[r²SCAN] Sb₃Se₄ (space group No. 176): lattice parameter a = 10.81 Å, lattice constant c = 3.934 Å, density = 5.679 g cm⁻³, ⟨dNN⟩ = 2.809 Å
[GGA-PBEsol] Ru3Ir2NiAl2 (space group P4/mmm): lattice parameter a = 2.729 Å, lattice constant c = 14.07 Å, density = 12.68 g cm⁻³, ⟨dNN⟩ = 2.586 Å
[r²SCAN] Ga3AlNAs3 (space group P3m1): lattice parameter a = 3.821 Å, lattice constant c = 12.55 Å, density = 4.967 g cm⁻³, ⟨dNN⟩ = 2.263 Å
[r²SCAN] InNb₆Sn (space group No. 200): lattice parameter a = 5.305 Å, density = 8.800 g cm⁻³, ⟨dNN⟩ = 2.712 Å
[r²SCAN] high cristobalite (silicon(IV) oxide), +1.5% uniaxial strain along [111]: lattice parameter a = 7.421 Å, density = 1.954 g cm⁻³, ⟨dNN⟩ = 1.606 Å, minimum distance from O to its nearest neighbors = 1.604 Å, maximum first-shell bond length around oxygen = 1.614 Å, mean ε_trans = -0.396 % [lab value: unstrained SiO2 (cristobalite, Fd-3m): a = 7.18 Å (single crystal, cubic); unstrained SiO2 (β-cristobalite (high), Fd-3m): density 2.2 g/cm³ (high-temperature phase)]
[r²SCAN] AgCu (space group No. 11), -1.5% uniaxial strain along [001]: lattice parameter a = 6.907 Å, lattice parameter b = 2.817 Å, lattice constant c = 6.829 Å, density = 9.876 g cm⁻³, ⟨dNN⟩ = 2.576 Å, minimum distance from Cu to its nearest neighbors = 2.505 Å [lab value: unstrained AgCu (amorphous): density 9.75 g/cm³ (metallic glass)]
[HSE] Cu₂Se₂TeTi (space group No. 44): lattice parameter a = 4.101 Å, lattice parameter b = 11.80 Å, lattice constant c = 5.877 Å, density = 5.375 g cm⁻³, ⟨dNN⟩ = 2.429 Å, minimum distance from Cu to its nearest neighbors = 2.433 Å
[GGA-PBEsol] Sn3Ge5Se2Te6 (space group Cm): lattice parameter a = 7.414 Å, lattice parameter b = 4.206 Å, lattice constant c = 27.64 Å, density = 6.350 g cm⁻³, ⟨dNN⟩ = 2.839 Å, conventional unit cell angle β = 94.45 degrees
[HSE] GaInSe₃TeZn (space group No. 1), +2.4% uniaxial strain along [100]: lattice parameter a = 6.030 Å, lattice parameter b = 5.853 Å, lattice constant c = 6.879 Å, density = 5.174 g cm⁻³, ⟨dNN⟩ = 2.490 Å, minimum distance from Se to its nearest neighbors = 2.425 Å
[GGA-PBEsol] Co₂FeNiPd (space group No. 2), P-1 order with 80% unlike pairs: lattice parameter a = 4.360 Å, lattice parameter b = 5.052 Å, lattice constant c = 5.693 Å, density = 9.804 g cm⁻³, ⟨dNN⟩ = 2.454 Å
[HSE] AlIn₅P₆ (space group No. 6), +2.25% biaxial strain in the (010) plane: lattice parameter a = 7.294 Å, lattice parameter b = 4.063 Å, lattice constant c = 10.32 Å, density = 4.274 g cm⁻³, ⟨dNN⟩ = 2.513 Å, minimum distance from In to its nearest neighbors = 2.545 Å
[r²SCAN] GaN₂NiTi₄ (space group No. 187), -0.5% uniaxial strain along [1-100]: lattice parameter a = 2.963 Å, lattice constant c = 12.96 Å, density = 5.844 g cm⁻³, ⟨dNN⟩ = 2.224 Å, minimum distance from Ga to its nearest neighbors = 2.765 Å, maximum first-shell bond length around gallium = 2.978 Å
[PBE+U] Co3V4O6F6 (space group C2): lattice parameter a = 10.69 Å, lattice parameter b = 7.795 Å, lattice constant c = 8.021 Å, conventional unit cell angle β = 128.4 degrees
[r²SCAN] As₂Ga₆InSb₅ (space group No. 160), -3% biaxial strain in the (0001) plane: lattice parameter a = 4.164 Å, lattice constant c = 74.61 Å, density = 5.745 g cm⁻³, ⟨dNN⟩ = 2.545 Å, minimum distance from In to its nearest neighbors = 2.595 Å, maximum first-shell bond length around indium = 2.823 Å
[r²SCAN] lithium triniobate (LiNb₃O₈) (space group No. 14): lattice parameter a = 7.494 Å, lattice parameter b = 5.025 Å, lattice constant c = 15.33 Å, density = 4.987 g cm⁻³, ⟨dNN⟩ = 1.892 Å, conventional unit cell angle β = 107.3 degrees [lab value: a = 7.459, b = 5.034, c = 15.27 Å (crystal structure determination, on the paper's own axes)]
[GGA-PBEsol] Au₁₀Co₂InSn₃ (space group No. 8), no spin: lattice parameter a = 10.91 Å, lattice parameter b = 8.873 Å, lattice constant c = 7.819 Å, density = 15.11 g cm⁻³, ⟨dNN⟩ = 2.710 Å